formula & symmetry & case & functional & remark & result & measured \\
\hline
MgZnSiO4 & Imma & - & DFT (PBE) & - & lattice parameter a 5.759 Å; unit cell dimension b 5.846 Å; cell parameter along the c axis 8.193 Å & - \\
ordered Sn0.25Si0.75 & R3m & - & DFT (PBE) & - & lattice parameter a 4.073 Å; cell parameter along the c axis 20.05 Å; density 3.511 g/cm^3; mean distance to the closest neighbouring atom 2.432 Å; minimum pair distance r_min (H atoms omitted) 2.360 Å & - \\
L10 AuCu & - & - & DFT (PBEsol) & - & lattice parameter a 2.824 Å; cell parameter along the c axis 3.565 Å; density 15.22 g/cm^3; mean distance to the closest neighbouring atom 2.677 Å; minimum interatomic distance 2.677 Å & a = 2.8, c = 3.67 Å (diffraction); AuCu (tetra-auricupride, P4/mmm): density = 15.03 g/cm³ \\
TiTaSi4 & Amm2 & germanium dopant on a silicon site (site 3 of 4), 12.5% Ge substitution & DFT (r2SCAN) & - & lattice parameter a 3.588 Å; unit cell dimension b 3.552 Å; cell parameter along the c axis 13.83 Å; avg. dopant–NN distance (8 neighbors) 2.613 Å; change in cell volume per atom 1.651 % & - \\
ordered Ge1.5Si1.5N4 & P31c & tin dopant on a silicon site, 1-in-6 replacement & DFT (PBE) & - & lattice parameter a 8.147 Å; cell parameter along the c axis 5.909 Å; avg. dopant–NN distance (4 neighbors) 2.004 Å; change in cell volume per atom 4.395 % & - \\
Pd2Si (dipalladium silicide) & I4/mmm & at a (001) biaxial strain of +1.5% & DFT (PBEsol) & - & lattice parameter a 4.062 Å; cell parameter along the c axis 5.534 Å & - \\
ordered Sn0.5Ge2.5N4 & R-3m & gallium dopant on a germanium site (4-fold site), 10% Ga substitution & DFT (PBE) & - & lattice parameter a 5.988 Å; cell parameter along the c axis 14.76 Å; avg. dopant–NN distance (4 neighbors) 1.988 Å; change in cell volume per atom 0.713 % & - \\
Ba2MnO3 & C2/c & Ga substituting for Mn, 1 in 4 & DFT (PBE) & not the ground state & lattice parameter a 5.811 Å; unit cell dimension b 11.64 Å; cell parameter along the c axis 12.85 Å; avg. dopant–NN distance (4 neighbors) 1.887 Å; change in cell volume per atom -0.573 % & - \\
Fe (elemental iron) & Fm-3m & - & DFT (PBEsol) & doubtful & lattice parameter a 3.404 Å; density 9.407 g/cm^3; mean distance to the closest neighbouring atom 2.407 Å; minimum interatomic distance 2.407 Å & a = 3.59 Å (γ, fcc); Fe (α, Im-3m): density = 7.87 g/cm³ \\
hcp Ni & P63/mmc & - & DFT (PBEsol) & - & lattice parameter a 2.444 Å; cell parameter along the c axis 4.020 Å; density 9.375 g/cm^3; mean distance to the closest neighbouring atom 2.444 Å; minimum interatomic distance 2.444 Å & a = 2.495, c = 4.088 Å (α, hcp, 298 K); Ni (α): density = 8.9 g/cm³ (293 K) \\
CsAuBr3 perovskite & I4/mmm & - & DFT (PBE) & - & lattice parameter a 7.943 Å; cell parameter along the c axis 11.80 Å; density 5.082 g/cm^3; mean distance to the closest neighbouring atom 2.788 Å; minimum interatomic distance 2.449 Å & a = 7.787 Å (tetragonal distorted perovskite, single crystal, 298 K, single-crystal X-ray diffraction) \\
Hf3NbO8 & I-42m & - & DFT (PBE) & - & lattice parameter a 5.094 Å; cell parameter along the c axis 10.47 Å & - \\
NbWCN & P3m1 & Ta substituting for Nb, 25% Ta & DFT (PBE) & - & lattice parameter a 2.962 Å; cell parameter along the c axis 5.581 Å; avg. dopant–NN distance (6 neighbors) 2.238 Å; change in cell volume per atom 0.064 % & - \\
GeSc2Te4 & - & arsenic dopant on a tellurium site (6-fold site) in a sheet, 1-in-16 replacement & DFT (PBEsol) & - & lattice parameter a 4.060 Å; distance between the outermost atomic planes 10.37 Å; avg. dopant–NN distance (6 neighbors) 2.792 Å; per-atom area change ΔA/A0 -2.397 % & - \\
Ta2AgCu3 & P3m1 & tungsten dopant on a tantalum site (next to 3 Ag, 3 Cu and 6 Ta), 25% W substitution & DFT (r2SCAN) & - & lattice parameter a 2.757 Å; cell parameter along the c axis 13.52 Å; avg. dopant–NN distance (12 neighbors) 2.797 Å; change in cell volume per atom -1.554 % & - \\
Ga3Al2NP4 & R3m & - & DFT (r2SCAN) & - & lattice parameter a 3.744 Å; cell parameter along the c axis 45.62 Å & - \\
Na2BrF & P4/mmm & - & DFT (PBE) & - & lattice parameter a 3.950 Å; cell parameter along the c axis 5.512 Å; density 2.798 g/cm^3; mean distance to the closest neighbouring atom 2.756 Å; minimum interatomic distance 2.756 Å & - \\
PtCdPb & F-43m & - & DFT (PBEsol) & - & lattice parameter a 6.509 Å; density 12.39 g/cm^3; mean distance to the closest neighbouring atom 2.819 Å; minimum interatomic distance 2.819 Å & - \\
ordered AlAs0.5Sb0.5 & P-4m2 & tin dopant on an aluminum site, 1-in-16 replacement & DFT (r2SCAN) & - & lattice parameter a 4.224 Å; cell parameter along the c axis 5.949 Å; avg. dopant–NN distance (4 neighbors) 2.775 Å; change in cell volume per atom 1.772 % & - \\
ordered Ga0.5Al0.5Sb & R3m & - & DFT (PBE) & - & lattice parameter a 4.402 Å; cell parameter along the c axis 21.56 Å & - \\
ScIn2AlN4 & P-42m & Hg substituting for Al, 1 in 4 & DFT (PBE) & - & lattice parameter a 4.938 Å; cell parameter along the c axis 4.793 Å; avg. dopant–NN distance (4 neighbors) 2.322 Å; change in cell volume per atom 3.147 % & - \\
Sr2PbO4-type dicadmium stannate & - & - & DFT (PBEsol) & - & lattice parameter a 5.589 Å; unit cell dimension b 9.953 Å; cell parameter along the c axis 3.207 Å; density 7.586 g/cm^3; mean distance to the closest neighbouring atom 2.136 Å; minimum interatomic distance 2.063 Å & a = 5.546, b = 9.888, c = 3.193 Å (diffraction, on the paper's own axes) \\
ordered Si0.5Ge0.375Sn0.125 & P3m1 & antimony dopant on a silicon site (next to 4 Si), 1-in-16 replacement & DFT (PBEsol) & - & lattice parameter a 4.034 Å; cell parameter along the c axis 13.15 Å; avg. dopant–NN distance (4 neighbors) 2.615 Å; change in cell volume per atom 2.029 % & - \\
ZrHfO4 & P-4m2 & - & DFT (PBE) & - & lattice parameter a 3.606 Å; cell parameter along the c axis 5.255 Å; density 8.112 g/cm^3; mean distance to the closest neighbouring atom 2.072 Å; mean interatomic distance between hafnium and its 4 nearest neighbouring atoms 2.067 Å & - \\